Relaxed structures from a DFT study of interstitial Mo in BN (F-43m)

They can include metastable forms and reference structures, such as a clean host or a free molecule. Learned potentials proposed many of the starting structures, and made any amorphous part.

A periodic cell (B64MoN64, charge +4), relaxed in r2SCAN with forces of up to 0.52 eV/Å left:
129
Lattice="-7.2194 0 7.2194 0 7.2194 7.2194 -7.2194 7.2194 0" pbc="T T T"
B -1.794 1.795 0.047
B -7.24 7.242 0.047
B -3.591 3.593 0.063
B -5.443 5.444 0.062
B -1.799 0.017 1.81
B -3.606 1.818 1.821
B -0.016 1.801 1.81
B -5.416 3.62 1.828
B -1.816 3.608 1.821
B -7.218 5.429 1.821
B -3.618 5.417 1.828
B -5.428 7.219 1.821
N -2.712 2.713 2.718
N -4.517 4.518 2.718
N -6.322 6.323 2.718
N -8.127 8.128 2.717
B -3.6 0.059 3.593
B -5.418 1.83 3.622
B -1.812 1.813 3.612
B -7.205 3.618 3.622
B -3.617 3.618 3.62
B -0.057 3.601 3.593
B -8.976 5.436 3.593
B -5.417 5.419 3.62
B -1.828 5.419 3.622
B -7.222 7.224 3.612
B -3.616 7.206 3.622
B -5.434 8.977 3.593
N -4.518 2.713 4.519
N -6.322 4.517 4.519
N -2.711 4.52 4.519
N -8.129 6.322 4.512
N -4.515 6.323 4.519
N -9.932 8.125 4.512
N -6.321 8.13 4.512
N -8.124 9.934 4.512
B -3.615 1.818 5.413
B -5.419 3.616 5.419
B -1.816 3.616 5.413
B -7.217 5.42 5.413
B -3.614 5.42 5.418
B -9.018 7.236 5.412
B -5.419 7.219 5.413
B -7.235 9.02 5.412
B -5.472 0.083 5.507
B -7.222 1.814 5.455
B -8.952 3.563 5.509
B -0.082 5.474 5.508
B -1.812 7.223 5.455
B -3.562 8.953 5.508
B -10.792 5.459 5.596
B -5.459 10.795 5.596
N -6.325 2.711 6.326
N -8.125 4.516 6.329
N -4.517 4.518 6.316
N -9.918 6.337 6.349
N -6.329 6.33 6.306
N -2.71 6.326 6.326
N -11.739 8.13 6.329
N -8.127 8.128 6.315
N -4.514 8.126 6.33
N -9.925 9.926 6.305
N -6.335 9.92 6.349
N -8.128 11.74 6.329
B -5.428 1.794 7.213
B -7.241 3.608 7.214
B -3.602 3.603 7.182
B -5.432 5.433 7.182
B -1.792 5.429 7.213
B -7.225 7.226 7.216
B -3.607 7.242 7.214
B -9.029 9.03 7.216
B -9.016 5.412 7.252
B -10.843 7.239 7.252
B -5.411 9.017 7.252
B -7.237 10.844 7.252
N -8.124 2.712 8.14
N -9.928 4.516 8.139
N -6.367 4.524 8.076
N -11.738 6.326 8.138
N -8.131 6.324 8.124
N -4.523 6.368 8.076
N -13.543 8.131 8.14
N -9.931 8.124 8.125
N -6.323 8.133 8.124
N -2.711 8.126 8.139
N -11.731 9.887 8.075
N -8.123 9.932 8.125
N -4.515 9.93 8.139
N -9.886 11.732 8.075
N -6.325 11.74 8.138
N -8.129 13.544 8.14
B -5.496 3.539 8.841
B -3.537 5.498 8.841
B -7.262 5.412 9.011
B -9.039 7.215 9.026
B -5.411 7.263 9.011
B -10.843 8.993 9.011
B -7.214 9.04 9.026
B -8.992 10.844 9.012
N -11.736 11.738 9.37
N -8.131 4.522 9.934
N -9.931 6.323 9.936
N -6.389 6.39 9.91
N -11.732 8.123 9.934
N -8.127 8.129 9.925
N -4.521 8.133 9.934
N -9.866 9.867 9.911
N -6.322 9.933 9.936
N -13.52 9.954 9.934
N -8.122 11.734 9.935
N -9.953 13.522 9.934
B -7.296 7.297 10.85
B -8.959 8.961 10.85
Mo -11.736 11.74 11.028
B -5.87 5.873 11.113
B -10.385 10.384 11.114
N -8.144 6.34 11.754
N -9.915 8.11 11.754
N -6.339 8.146 11.754
N -11.702 9.853 11.778
N -8.109 9.917 11.754
N -9.853 11.704 11.78
N -13.62 11.772 11.779
N -11.772 13.623 11.777
N -8.127 8.128 13.565
N -9.915 9.916 13.578
N -11.736 11.737 13.581
N -13.558 13.56 13.577

A periodic cell (B64MoN64), relaxed in r2SCAN with forces of up to 0.43 eV/Å left:
129
Lattice="-7.2194 0 7.2194 0 7.2194 7.2194 -7.2194 7.2194 0" pbc="T T T"
B -1.779 1.787 0.019
B -3.573 3.576 0.071
B -3.605 1.82 1.792
B -5.413 3.612 1.803
B -1.79 3.606 1.82
B -7.216 5.418 1.807
B -9.01 7.218 1.807
N -2.706 2.707 2.703
N -4.51 4.514 2.705
N -6.314 6.316 2.708
N -8.113 8.121 2.706
B -3.598 0.063 3.567
B -1.822 1.791 3.607
B -7.212 3.609 3.613
B -3.609 3.609 3.607
B -0.082 3.583 3.6
B -8.999 5.411 3.618
B -5.412 5.416 3.61
B -1.806 5.415 3.611
B -7.217 7.218 3.607
B -3.597 7.21 3.611
N -4.514 2.71 4.505
N -6.314 4.513 4.511
N -2.712 4.513 4.511
N -8.116 6.319 4.512
N -4.51 6.319 4.51
N -9.928 8.128 4.502
N -6.321 8.117 4.51
N -8.178 9.885 4.506
B -7.205 1.799 5.418
B -3.616 1.802 5.409
B -5.412 3.61 5.417
B -1.832 3.602 5.423
B -7.212 5.414 5.418
B -3.609 5.418 5.417
B -0.079 5.42 5.44
B -9.023 7.228 5.403
B -5.414 7.222 5.414
B -1.789 7.206 5.42
B -7.275 8.981 5.405
B -8.94 3.555 5.471
B -3.575 8.956 5.452
B -5.882 10.76 5.468
B -10.582 5.293 5.742
N -6.306 2.705 6.319
N -8.088 4.502 6.343
N -4.515 4.519 6.314
N -6.322 6.327 6.306
N -2.705 6.32 6.317
N -11.733 8.118 6.303
N -8.142 8.115 6.311
N -4.509 8.116 6.324
N -9.944 9.926 6.318
N -9.866 6.368 6.358
N -6.404 9.857 6.387
N -8.176 11.737 6.357
B -7.205 3.608 7.227
B -3.617 3.617 7.225
B -5.419 5.434 7.205
B -1.821 5.418 7.235
B -14.418 7.211 7.216
B -10.836 7.236 7.229
B -7.228 7.226 7.207
B -3.605 7.234 7.207
B -12.628 9.025 7.221
B -9.042 9.03 7.217
B -5.409 9.023 7.223
B -12.598 5.433 7.261
B -8.982 5.411 7.262
B -7.273 10.841 7.263
N -8.102 2.701 8.133
N -6.346 4.527 8.09
N -11.724 6.34 8.147
N -8.129 6.33 8.116
N -4.509 6.372 8.065
N -13.524 8.12 8.122
N -9.934 8.13 8.117
N -2.693 8.12 8.123
N -6.333 8.15 8.094
N -11.734 9.941 8.126
N -8.142 9.934 8.13
N -4.509 9.92 8.126
N -9.929 11.742 8.117
N -6.319 11.732 8.125
N -8.112 13.536 8.121
N -9.884 4.502 8.164
B -5.435 3.674 8.997
B -10.816 5.415 9.036
B -7.251 5.426 8.998
B -3.6 5.458 8.965
B -12.624 7.219 9.026
B -9.035 7.226 9.021
B -5.426 7.292 8.954
B -14.419 9.027 9.032
B -10.837 9.017 9.011
B -7.228 9.04 9.02
B -9.024 10.844 9.02
N -11.847 11.949 9.697
N -6.434 6.413 9.832
N -8.134 4.513 9.917
N -9.921 6.317 9.928
N -11.725 8.097 9.905
N -8.13 8.13 9.915
N -4.509 8.179 9.871
N -13.518 9.946 9.941
N -9.869 9.888 9.882
N -6.322 9.938 9.917
N -8.116 11.732 9.926
N -9.915 13.539 9.924
B -5.338 5.786 10.462
B -7.251 7.248 10.821
B -12.601 8.982 10.812
B -8.982 8.985 10.836
B -5.418 9.041 10.812
B -10.594 10.509 10.953
N -11.844 13.77 11.513
N -8.133 6.325 11.731
N -9.885 8.08 11.742
N -6.346 8.154 11.717
N -11.584 9.69 11.671
N -8.088 9.902 11.742
Mo -11.822 11.746 11.726
N -13.846 11.617 11.837
N -9.758 11.656 11.812
B -5.433 7.25 12.572
N -8.101 8.11 13.542
N -13.516 13.519 13.513
N -9.895 9.896 13.566
N -11.574 11.796 13.773

A periodic cell (B64MoN64, charge -2), relaxed in r2SCAN with forces of up to 0.44 eV/Å left:
129
Lattice="-7.2194 0 7.2194 0 7.2194 7.2194 -7.2194 7.2194 0" pbc="T T T"
B -3.537 3.591 0.067
B -3.608 1.826 1.786
B -5.416 3.627 1.796
B -7.203 5.41 1.805
B -9.007 7.214 1.805
N -2.704 2.708 2.702
N -4.508 4.518 2.702
N -6.308 6.309 2.702
N -8.111 8.119 2.701
B -3.598 0.055 3.579
B -1.815 1.796 3.609
B -7.217 3.614 3.612
B -3.611 3.617 3.599
B -0.063 3.583 3.608
B -5.409 5.416 3.598
B -7.205 7.215 3.604
B -5.412 8.955 3.603
B -8.998 5.43 3.656
N -4.514 2.711 4.505
N -6.311 4.516 4.514
N -2.717 4.515 4.506
N -8.092 6.344 4.516
N -4.509 6.319 4.51
N -9.923 8.133 4.505
N -6.329 8.101 4.504
N -8.17 9.889 4.505
B -7.21 1.802 5.416
B -5.412 3.609 5.415
B -1.835 3.606 5.422
B -7.205 5.423 5.424
B -3.61 5.42 5.414
B -0.091 5.434 5.397
B -5.412 7.226 5.411
B -9.004 7.25 5.423
B -10.836 9.015 5.416
B -7.246 8.995 5.41
B -3.585 8.959 5.437
B -8.95 3.593 5.459
B -10.5 5.338 5.739
B -6.024 11.085 5.749
N -6.305 2.705 6.317
N -4.515 4.519 6.317
N -6.313 6.33 6.314
N -2.713 6.325 6.317
N -11.733 8.115 6.306
N -8.128 8.127 6.318
N -4.508 8.117 6.323
N -9.947 9.925 6.319
N -8.214 11.742 6.343
N -8.066 4.509 6.356
N -9.837 6.42 6.384
N -6.421 9.829 6.361
B -5.659 12.239 6.857
B -8.994 1.79 7.225
B -7.202 3.61 7.229
B -3.616 3.612 7.227
B -5.417 5.435 7.213
B -1.827 5.414 7.23
B -14.4 7.195 7.206
B -7.221 7.238 7.215
B -3.609 7.239 7.209
B -12.626 9.009 7.216
B -9.036 9.034 7.229
B -5.42 9.044 7.203
B -7.26 10.83 7.248
B -8.972 5.425 7.274
B -10.838 7.218 7.265
N -8.096 2.697 8.129
N -6.34 4.523 8.096
N -8.112 6.339 8.13
N -4.509 6.371 8.076
N -13.518 8.108 8.113
N -9.914 8.145 8.122
N -2.692 8.123 8.119
N -6.327 8.154 8.103
N -11.733 9.932 8.123
N -8.161 9.931 8.141
N -4.506 9.933 8.115
N -9.935 11.741 8.124
N -8.112 13.531 8.117
N -9.854 4.505 8.18
N -11.643 6.386 8.19
N -6.353 11.697 8.156
B -9 3.613 9.042
B -5.437 3.659 8.997
B -10.827 5.449 9.008
B -7.243 5.425 9.012
B -3.602 5.452 8.98
B -12.583 7.181 8.993
B -9.029 7.233 9.031
B -5.426 7.287 8.97
B -14.412 9.015 9.024
B -10.835 8.988 9.001
B -7.23 9.048 9.021
B -9.027 10.845 9.031
N -11.845 11.924 9.703
N -8.128 4.511 9.918
N -9.906 6.321 9.939
N -6.414 6.404 9.851
N -11.733 8.094 9.908
N -8.121 8.137 9.923
N -4.508 8.178 9.878
N -13.525 9.931 9.933
N -9.87 9.867 9.883
N -6.32 9.939 9.922
N -8.128 11.736 9.942
N -9.914 13.545 9.928
B -5.341 5.73 10.52
B -9.027 5.423 10.823
B -10.815 7.212 10.823
B -7.25 7.249 10.825
B -8.985 8.989 10.845
B -5.421 9.041 10.815
B -10.775 10.389 10.82
N -11.815 13.737 11.543
N -8.159 6.341 11.715
N -9.885 8.085 11.745
N -6.34 8.154 11.718
N -11.634 9.635 11.658
N -8.098 9.915 11.738
N -13.843 11.656 11.783
Mo -11.771 11.675 11.756
N -9.711 11.807 11.909
B -9.013 7.213 12.635
B -5.429 7.23 12.587
N -8.1 8.11 13.539
N -13.556 13.534 13.47
N -9.882 9.897 13.553
N -11.428 11.824 13.769

A periodic cell (B64MoN64, charge -3, net moment 1 μB), relaxed in r2SCAN with forces of up to 0.51 eV/Å left:
129
Lattice="-7.2194 0 7.2194 0 7.2194 7.2194 -7.2194 7.2194 0" pbc="T T T"
B -3.536 3.592 0.064
B -3.61 1.827 1.783
B -5.419 3.627 1.794
B -7.208 5.407 1.804
B -9.009 7.217 1.801
N -2.704 2.709 2.702
N -4.511 4.518 2.701
N -6.312 6.309 2.698
N -8.111 8.12 2.697
B -3.6 0.052 3.578
B -1.814 1.795 3.608
B -7.221 3.615 3.613
B -3.613 3.618 3.597
B -0.057 3.583 3.607
B -5.414 5.419 3.599
B -7.204 7.216 3.605
B -5.42 8.956 3.6
B -9.002 5.445 3.659
N -4.515 2.714 4.505
N -6.313 4.519 4.512
N -2.718 4.513 4.505
N -4.514 6.316 4.51
N -8.086 6.354 4.515
N -9.923 8.135 4.504
N -6.336 8.094 4.503
N -8.171 9.888 4.503
B -7.213 1.809 5.407
B -8.977 3.594 5.432
B -5.417 3.612 5.414
B -1.833 3.606 5.422
B -7.209 5.425 5.425
B -3.612 5.423 5.413
B -0.082 5.427 5.39
B -5.416 7.225 5.413
B -1.8 7.209 5.408
B -9.003 7.252 5.425
B -10.838 9.015 5.416
B -7.243 8.994 5.409
B -3.596 8.966 5.426
B -10.514 5.361 5.738
B -6.005 11.083 5.741
N -6.308 2.707 6.315
N -4.515 4.519 6.314
N -6.315 6.329 6.317
N -2.713 6.322 6.318
N -11.735 8.117 6.305
N -8.128 8.13 6.319
N -4.513 8.106 6.334
N -9.948 9.926 6.316
N -8.211 11.741 6.34
N -8.069 4.514 6.357
N -9.838 6.432 6.396
N -6.417 9.828 6.359
B -5.654 12.235 6.848
B -9 1.796 7.219
B -7.205 3.616 7.227
B -3.618 3.613 7.229
B -5.417 5.433 7.214
B -1.828 5.411 7.228
B -7.222 7.239 7.218
B -3.613 7.235 7.209
B -12.629 9.014 7.216
B -9.037 9.034 7.232
B -5.421 9.037 7.203
B -7.258 10.826 7.244
B -8.973 5.429 7.273
B -10.836 7.223 7.271
N -8.098 2.699 8.126
N -6.339 4.525 8.097
N -8.11 6.34 8.133
N -4.51 6.369 8.076
N -13.52 8.109 8.109
N -9.915 8.142 8.118
N -2.694 8.124 8.116
N -6.329 8.152 8.107
N -11.738 9.934 8.117
N -8.159 9.93 8.136
N -4.508 9.933 8.115
N -9.935 11.744 8.118
N -8.112 13.532 8.114
N -9.854 4.508 8.181
N -11.643 6.388 8.19
N -6.353 11.698 8.152
B -9 3.616 9.04
B -5.423 3.662 9.007
B -7.24 5.426 9.014
B -3.604 5.445 8.983
B -10.826 5.452 9.008
B -12.581 7.185 8.994
B -9.029 7.238 9.035
B -5.426 7.283 8.973
B -14.412 9.02 9.02
B -10.831 9.005 8.998
B -7.237 9.045 9.026
B -9.041 10.834 9.031
N -11.835 11.924 9.701
N -9.879 9.854 9.833
N -8.129 4.51 9.919
N -9.907 6.319 9.939
N -6.411 6.402 9.854
N -11.736 8.094 9.905
N -8.122 8.134 9.927
N -4.508 8.18 9.878
N -13.529 9.931 9.928
N -6.32 9.94 9.921
N -8.134 11.738 9.943
N -9.912 13.553 9.923
B -5.33 5.722 10.519
B -9.028 5.425 10.822
B -10.817 7.212 10.826
B -7.253 7.25 10.821
B -5.424 9.042 10.814
B -9.028 9.034 10.856
B -10.611 10.271 10.99
N -11.809 13.729 11.542
N -8.156 6.337 11.715
N -9.897 8.064 11.75
N -6.34 8.153 11.717
N -11.68 9.61 11.672
N -8.088 9.928 11.737
Mo -11.739 11.645 11.732
N -13.833 11.65 11.78
N -9.702 11.877 11.924
B -5.426 7.226 12.581
N -8.103 8.112 13.534
N -13.553 13.534 13.466
N -9.888 9.899 13.558
N -11.426 11.824 13.767
B -14.401 14.416 14.419

A periodic cell (B64MoN64, charge +1, net moment 1 μB), relaxed in r2SCAN with forces of up to 0.46 eV/Å left:
129
Lattice="-7.2194 0 7.2194 0 7.2194 7.2194 -7.2194 7.2194 0" pbc="T T T"
B -1.777 1.782 0.024
B -3.562 3.574 0.075
B -3.604 1.818 1.793
B -5.411 3.615 1.803
B -1.792 3.603 1.819
B -7.213 5.421 1.806
B -3.598 5.416 1.818
B -9.012 7.217 1.808
N -2.708 2.705 2.703
N -4.509 4.514 2.704
N -6.312 6.317 2.707
N -8.117 8.118 2.707
B -3.602 0.057 3.572
B -5.42 1.825 3.596
B -1.826 1.789 3.605
B -7.206 3.61 3.613
B -3.61 3.609 3.607
B -0.093 3.582 3.589
B -8.987 5.415 3.612
B -5.41 5.417 3.609
B -1.811 5.417 3.609
B -7.214 7.219 3.605
B -3.598 7.208 3.611
N -4.516 2.71 4.505
N -6.312 4.513 4.511
N -2.713 4.514 4.51
N -8.113 6.318 4.511
N -4.51 6.32 4.51
N -9.937 8.12 4.504
N -6.318 8.122 4.509
N -8.179 9.889 4.503
B -7.204 1.798 5.423
B -3.621 1.803 5.41
B -5.411 3.61 5.417
B -1.838 3.604 5.422
B -7.207 5.414 5.417
B -3.611 5.418 5.417
B -0.09 5.433 5.442
B -9.016 7.231 5.401
B -5.412 7.223 5.411
B -1.792 7.207 5.423
B -7.278 8.982 5.399
B -8.925 3.544 5.482
B -3.564 8.954 5.451
B -5.91 10.769 5.455
B -10.531 5.28 5.753
N -6.306 2.704 6.321
N -8.084 4.5 6.343
N -4.516 4.519 6.315
N -6.32 6.328 6.306
N -2.708 6.321 6.319
N -11.737 8.116 6.304
N -8.141 8.118 6.308
N -4.507 8.121 6.319
N -9.947 9.926 6.318
N -9.858 6.37 6.355
N -6.405 9.866 6.377
N -8.179 11.739 6.354
B -7.204 3.603 7.229
B -3.621 3.616 7.223
B -5.42 5.43 7.203
B -1.826 5.421 7.237
B -14.424 7.212 7.223
B -10.837 7.237 7.231
B -7.226 7.229 7.202
B -3.604 7.233 7.209
B -12.632 9.023 7.223
B -9.042 9.032 7.215
B -5.405 9.03 7.216
B -12.6 5.436 7.262
B -8.973 5.408 7.268
B -7.275 10.847 7.262
N -8.103 2.698 8.134
N -6.345 4.526 8.094
N -11.723 6.338 8.144
N -8.127 6.332 8.113
N -4.513 6.366 8.075
N -13.527 8.118 8.124
N -9.934 8.131 8.115
N -2.695 8.117 8.126
N -6.33 8.156 8.088
N -11.737 9.94 8.129
N -8.14 9.937 8.126
N -4.507 9.923 8.123
N -9.938 11.74 8.124
N -6.316 11.734 8.12
N -8.116 13.535 8.124
N -9.882 4.502 8.163
B -5.42 7.305 8.942
B -5.45 3.653 8.994
B -7.258 5.422 8.988
B -3.604 5.454 8.973
B -12.626 7.218 9.026
B -9.036 7.226 9.02
B -14.425 9.021 9.032
B -10.838 9.015 9.01
B -7.226 9.044 9.017
B -9.016 10.846 9.016
N -11.857 11.914 9.735
N -6.436 6.424 9.82
N -8.137 4.516 9.912
N -9.922 6.319 9.926
N -11.724 8.1 9.906
N -8.128 8.132 9.913
N -4.512 8.171 9.877
N -13.525 9.942 9.941
N -9.861 9.89 9.878
N -6.32 9.938 9.916
N -8.113 11.733 9.925
N -9.924 13.531 9.932
B -5.377 5.801 10.452
B -7.258 7.259 10.825
B -12.604 8.981 10.807
B -8.973 8.979 10.839
B -10.538 10.501 10.964
N -11.859 13.739 11.543
N -8.136 6.33 11.728
N -9.885 8.083 11.742
N -6.347 8.152 11.719
N -11.57 9.711 11.657
N -8.084 9.901 11.744
Mo -11.821 11.74 11.735
N -13.845 11.643 11.814
N -9.757 11.652 11.809
B -5.449 7.254 12.59
N -8.103 8.109 13.545
N -13.522 13.519 13.517
N -9.89 9.894 13.568
N -11.557 11.805 13.759

A periodic cell (B64MoN64, charge +3, net moment 1 μB), relaxed in r2SCAN with forces of up to 0.33 eV/Å left:
129
Lattice="-7.2194 0 7.2194 0 7.2194 7.2194 -7.2194 7.2194 0" pbc="T T T"
B -1.776 1.75 0.032
B -3.534 3.519 0.111
B -5.432 5.43 0.052
B -5.415 3.609 1.816
B -1.817 3.578 1.805
B -7.22 5.417 1.807
B -3.617 5.41 1.818
B -5.426 7.215 1.809
B -7.23 8.989 1.797
N -2.712 2.692 2.706
N -4.516 4.508 2.703
N -6.319 6.313 2.706
N -8.129 8.102 2.705
B -0.089 3.565 3.547
B -3.587 0.093 3.572
B -1.806 1.8 3.604
B -7.21 3.609 3.611
B -3.615 3.604 3.608
B -8.975 5.429 3.595
B -5.417 5.411 3.609
B -1.839 5.417 3.593
B -7.218 7.215 3.602
B -3.62 7.21 3.61
B -5.439 8.993 3.587
N -4.52 2.706 4.504
N -6.321 4.508 4.508
N -2.717 4.512 4.5
N -8.12 6.317 4.51
N -4.518 6.316 4.507
N -9.915 8.141 4.511
N -6.317 8.126 4.505
N -8.135 9.922 4.497
B -5.455 0.092 5.438
B -3.613 1.823 5.413
B -5.419 3.604 5.41
B -1.819 3.614 5.403
B -7.209 5.41 5.409
B -3.617 5.41 5.409
B -9.005 7.24 5.4
B -5.417 7.211 5.406
B -1.81 7.205 5.42
B -7.233 9.02 5.389
B -8.917 3.52 5.491
B -3.551 8.938 5.475
B -5.272 10.589 5.668
B -10.452 5.202 5.793
N -6.319 2.692 6.312
N -8.1 4.491 6.334
N -4.524 4.512 6.307
N -6.329 6.324 6.3
N -2.712 6.309 6.312
N -11.733 8.142 6.33
N -8.126 8.139 6.301
N -4.507 8.106 6.324
N -9.935 9.939 6.309
N -6.33 9.916 6.331
N -8.126 11.736 6.296
N -9.872 6.343 6.372
B -5.423 1.8 7.221
B -7.222 3.578 7.21
B -3.624 3.614 7.207
B -5.433 5.417 7.188
B -1.813 5.414 7.213
B -10.846 7.24 7.241
B -7.228 7.238 7.19
B -3.606 7.205 7.216
B -9.038 9.044 7.207
B -5.402 8.992 7.25
B -7.237 10.855 7.223
B -7.221 14.419 7.222
B -8.979 5.399 7.267
N -8.12 2.678 8.124
N -9.909 4.491 8.144
N -6.37 4.502 8.065
N -11.733 6.317 8.124
N -8.152 6.34 8.092
N -4.535 6.341 8.086
N -13.539 8.102 8.115
N -9.943 8.139 8.117
N -6.334 8.148 8.093
N -2.705 8.094 8.132
N -11.746 9.922 8.109
N -8.134 9.948 8.109
N -4.502 9.898 8.144
N -9.948 11.736 8.118
N -6.319 11.732 8.121
N -8.124 13.521 8.12
B -5.48 3.566 8.939
B -7.324 5.414 8.921
B -3.649 5.443 8.965
B -9.055 7.237 9.017
B -5.434 7.266 8.967
B -10.856 9.019 9.011
B -3.604 9.007 9.033
B -7.234 9.051 9.011
B -9.022 10.854 9.008
B -9.025 14.418 9.026
N -11.941 11.83 9.716
N -6.453 6.446 9.791
N -8.179 4.502 9.874
N -9.943 6.324 9.915
N -11.738 8.126 9.926
N -8.15 8.148 9.909
N -4.531 8.141 9.896
N -13.553 9.908 9.911
N -9.912 9.914 9.913
N -6.327 9.934 9.917
N -8.122 11.732 9.924
N -9.957 13.511 9.943
B -5.92 5.308 10.327
B -7.279 7.266 10.812
B -8.996 8.991 10.843
B -5.427 9.041 10.819
B -10.58 10.59 10.968
N -13.75 11.83 11.519
N -8.158 6.341 11.708
N -9.92 8.106 11.736
N -6.348 8.142 11.714
N -8.1 9.898 11.741
Mo -11.799 12.076 11.669
N -11.761 13.858 11.706
N -11.682 9.863 11.78
N -9.775 11.661 11.807
B -7.281 5.442 12.597
B -7.214 9.008 12.642
N -8.112 8.094 13.539
N -13.52 13.511 13.505
N -9.887 9.873 13.576
N -11.653 11.658 13.688

A periodic cell (B64MoN64, charge +4), relaxed in r2SCAN with forces of up to 0.67 eV/Å left:
129
Lattice="-7.2194 0 7.2194 0 7.2194 7.2194 -7.2194 7.2194 0" pbc="T T T"
B -3.642 3.669 0.04
B -5.428 5.422 0.021
B -7.182 7.209 0.04
B -5.44 3.626 1.826
B -1.831 3.652 1.839
B -7.224 5.409 1.826
B -3.633 5.428 1.811
B -5.423 7.217 1.811
B -7.199 9.019 1.839
B -3.706 1.892 2.016
B -8.959 7.144 2.016
N -4.529 4.516 2.709
N -6.333 6.321 2.709
N -2.719 2.761 2.774
N -8.089 8.132 2.775
B -5.448 1.82 3.64
B -7.219 3.631 3.587
B -3.633 3.634 3.64
B -9.031 5.402 3.64
B -5.444 5.406 3.587
B -1.828 5.409 3.599
B -7.216 7.217 3.639
B -3.646 7.205 3.569
B -5.442 9.023 3.599
B -7.234 10.835 3.633
B -10.858 7.212 3.67
B -9.027 9.043 3.67
N -4.531 2.717 4.522
N -6.332 4.519 4.502
N -2.725 4.518 4.519
N -8.133 6.319 4.522
N -4.543 6.308 4.487
N -9.942 8.127 4.531
N -6.333 8.126 4.519
N -8.13 9.94 4.542
B -7.159 1.862 5.341
B -8.989 3.692 5.341
B -3.675 5.346 5.342
B -5.505 7.175 5.342
B -3.625 1.811 5.432
B -5.428 3.614 5.397
B -10.845 5.427 5.438
B -7.236 5.423 5.398
B -12.643 7.226 5.439
B -9.04 7.225 5.432
B -7.241 9.03 5.438
B -9.039 10.829 5.438
B -5.441 10.845 5.439
B -7.223 12.629 5.438
N -6.316 2.728 6.31
N -8.123 4.534 6.31
N -4.542 4.502 6.31
N -2.754 6.25 6.288
N -9.941 6.322 6.327
N -6.348 6.308 6.311
N -11.747 8.129 6.328
N -8.136 8.127 6.327
N -4.602 8.097 6.288
N -9.943 9.934 6.327
N -6.329 9.932 6.336
N -8.137 11.741 6.335
B -8.587 2.264 6.942
B -4.08 6.77 6.944
Mo -2.725 8.129 7.065
B -7.168 3.683 7.217
B -9.042 5.439 7.228
B -5.497 5.353 7.217
B -10.842 7.227 7.231
B -7.253 7.228 7.228
B -12.631 9.028 7.228
B -9.041 9.028 7.23
B -10.843 10.816 7.228
B -7.236 10.834 7.24
B -5.482 9.046 7.259
B -9.024 12.588 7.257
N -9.938 4.523 8.131
N -6.332 4.518 8.14
N -11.747 6.322 8.129
N -8.137 6.322 8.128
N -13.547 8.131 8.131
N -9.942 8.128 8.128
N -6.337 8.125 8.132
N -11.748 9.933 8.128
N -8.137 9.933 8.129
N -4.507 9.912 8.136
N -9.945 11.733 8.13
N -6.332 11.737 8.132
N -8.158 13.562 8.137
N -8.075 2.775 8.154
N -4.589 6.261 8.156
N -2.723 8.128 8.717
B -7.245 5.43 9.042
B -9.043 7.229 9.022
B -10.841 9.027 9.021
B -7.241 9.038 9.031
B -12.639 10.825 9.043
B -9.032 10.828 9.03
B -5.466 7.235 9.059
B -10.834 12.604 9.059
N -8.137 4.522 9.94
N -9.944 6.32 9.927
N -6.337 6.322 9.94
N -11.749 8.126 9.927
N -8.134 8.129 9.927
N -13.548 9.933 9.939
N -9.941 9.936 9.926
N -6.33 9.935 9.928
N -11.747 11.733 9.94
N -8.135 11.739 9.928
N -4.576 8.124 9.994
N -9.946 13.494 9.994
B -7.222 7.232 10.818
B -9.018 9.052 10.786
B -10.837 10.848 10.818
B -12.65 12.638 10.853
N -8.124 6.311 11.717
N -9.941 8.129 11.704
N -6.332 8.13 11.738
N -11.76 9.945 11.716
N -8.122 9.948 11.706
N -9.94 11.738 11.738
N -13.552 11.736 11.751
N -11.756 13.534 11.761
B -8.997 7.191 12.476
B -10.88 9.073 12.477
N -8.066 8.156 13.505
N -9.915 10.005 13.505
N -11.747 11.734 13.555
N -13.555 13.542 13.555
